DFT results

Crystal & Symmetry & experiment & Theory & Volume [Å³ per atom] \\
\hline
Li2Si2O5 & Imm2 & Li2Si2O5 (Ccc2): volume = 11.23 Å³/atom (293 K, diffraction) & DFT (r2SCAN) & 10.6 \\
ScNbO4 & I41md & - & DFT (r2SCAN) & 11.9 \\
Be$_2$GeS$_4$ & I$\bar{4}$, tetragonal & - & DFT (r2SCAN) & 17.5 \\
Os$_4$NbLu$_3$ & P4/mmm, tetragonal & - & r²SCAN+rVV10 & 17.5 \\
Li$_2$Ba$_3$ZrP$_4$O$_{16}$ & P$\bar{3}$, trigonal & - & DFT-PBEsol & 14.2 \\
Ir$_3$MgO$_8$ & Cmmm, orthorhombic & - & DFT (r2SCAN) & 10.6 \\
Ti$_8$N$_7$ & Fm$\bar{3}$m, cubic & - & DFT (r2SCAN) & 10.1 \\
Bi$_{17}$As$_2$ & R3m, rhombohedral & - & r²SCAN+rVV10 & 33.9 \\